Formula & Space group & Case & Method & Remark & Result & experimental value \\
\hline
CuIn4 & Ccce & - & PET-OMAD-S (machine-learned potential) & - & VRH shear modulus G 6.52 GPa; Young's modulus (Voigt–Reuss–Hill average) 18.76 GPa; Hill-averaged Poisson ratio 0.440; longitudinal sound velocity v$_l$ (polycrystalline) 2.800 km/s; transverse wave speed c$_T$ in a polycrystalline solid 0.920 km/s; Debye temperature from elastic constants 110.3 K & - \\
tetragonal LaVO4 & I41/amd & - & r²SCAN & - & calculated band gap 3.41 eV & LaVO4 (monoclinic monazite, P21/c): band gap 3.4 eV (powder, 300 K, diffuse reflectance) \\
Pb$_3$S$_2$Se & No. 164 & - & GGA-PBEsol & - & atomic volume 26.5 Å3/atom & - \\
ordered W₀.₅Mo₀.₅Se₀.₂₅S₀.₂₅Te₁.₅ & Pm & - & rev-vdW-DF2 & - & electron effective mass 0.54 m0 & - \\
GePb$_3$Sn$_2$ & No. 44 & (010) slab, 13.9 Å film & PBE+D3(BJ) & - & work function φ 4.22 eV & - \\
PdS$_2$ (palladium disulfide) & No. 61 & (010) slab, 8.4 Å film & LDA & - & average DOS within approximately ±0.2 eV of the Fermi level 0.339 states/eV per atom & - \\
IrSi$_4$Ti$_3$ & No. 6 & Al incorporated on the Si sublattice (site 1 of 4), 1 in 16 & GGA-PBEsol & - & average DOS within approximately ±0.4 eV of the Fermi level 0.558 states/eV per atom & - \\
BaLi$_2$O$_7$Ta$_2$ & No. 139 & neutral Li vacancy, 24-atom cell & rSCAN & - & calculated max. energy gap near E$_F$ 2.620 eV; calculated ε(lowest unoccupied) − ε(highest occupied) 0.000 eV & - \\
GeN$_4$SiZn$_2$ & No. 7 & - & WC & - & E$_{form}$ -0.73 eV per atom & - \\
GeO$_4$Si & No. 65 & (010) slab, 9.2 Å film & GGA-PBE & - & ionization energy 7.50 eV & - \\
GeSiSn & No. 156 & neutral Si-on-Sn antisite (next to 1 Ge and 3 Si), 24-atom cell & GGA-PBEsol & doubtful & average DOS within approximately ±0.4 eV of the Fermi level 0.055 states/eV per atom & - \\
antifluorite diberyllium boride & - & (111) slab, 13.2 Å film & GGA-PBE & - & average DOS within approximately ±0.2 eV of the Fermi level 0.382 states/eV per atom & - \\